We ran an estimate of Ce³⁺'s light (r2SCAN+U ΔSCF and a learned potential's force constants, scaled to measurement) on Cs2BaMgH6 (Fm-3m) and found that its estimated Ce³⁺ 5d→4f emission energy is 2.19 eV.

When the intermetallic Pd4CuAg (01-13) surface (P-3m1) is calculated with DFT (r2SCAN), the workfunction is 4.9 eV.

We ran DFT (r2SCAN) on TaAsO4 (P21/c) and found that its shear modulus is 49 GPa and its elastic modulus (E) is 120 GPa.

We ran DFT (r2SCAN) on a neutral Ga vacancy defect (v_{Ga}) in chalcopyrite-ordered In0.5Ga0.5As and found that its change in net spin moment caused by a single vacancy is 0.00 μ_B.

When LiBiS2 (lithium bismuth sulfide) (R-3m) is calculated with r2SCAN+rVV10, the effective static dielectric constant seen by a point charge is 91.7.

We ran DFT (r2SCAN) on Cs2Ga2O(BO3)2 (C2221) and found that its atomic volume is 19 Å3/atom. As measured, Cs2Ga2O(BO3)2 (P21/c) has a volume of 16.25 Å³/atom (295 K, diffraction).

When MgV2O6 (magnesium vanadium oxide) (R-3) is calculated with DFT (r2SCAN), the D_calc is 3.44 g/cm³, the E_hull (compound itself excluded from the hull) is 73 meV/atom and the crystal binding energy relative to isolated atoms is 5.72 eV atom⁻¹.

We ran DFT (r2SCAN) on intermetallic La2Pd3Ga2 (Cmcm) and found that its shear modulus is 16 GPa and its elastic modulus (E) is 45 GPa.

We ran hybrid DFT (HSE06) on In4Hf3O12 (indium hafnium oxide) (P-1) and found that its formation energy is -2.5 eV atom⁻¹.

When Al2SiS2 (P-3m1) is calculated with r2SCAN+D4, the calculated electronic band gap is 0.6 eV.

We ran DFT (r2SCAN) on Ni3Zn (Pm-3m) and found that its incompressibility is 193 GPa.

We ran DFT (r2SCAN) on Al4 B2 O9 (Cmc2_1) and found that its D_calc is 3.05 g/cm³, its E_hull (compound itself excluded from the hull) is 56 meV/atom and its crystal binding energy relative to isolated atoms is 6.52 eV atom⁻¹.

We ran DFT (r2SCAN) on Ca3Pd15Bi2 (P4/mmm) and found that its incompressibility is 121 GPa.

We ran r2SCAN+U on Ti3O4 (P1) and found that its calculated smallest valence-to-conduction band separation at the same k-point is 0.70 eV.

When NiV2O6 (nickel vanadium oxide) (C2/m) is calculated with r2SCAN+U+rVV10, the shear modulus is 54 GPa and the elastic modulus (E) is 139 GPa.

When Sr2BiI (strontium bismuth iodide) (R-3m) is calculated with hybrid DFT (HSE06), the calculated smallest valence-to-conduction band separation at the same k-point is 1.58 eV and the calculated Eg (with SOC) is 1.03 eV.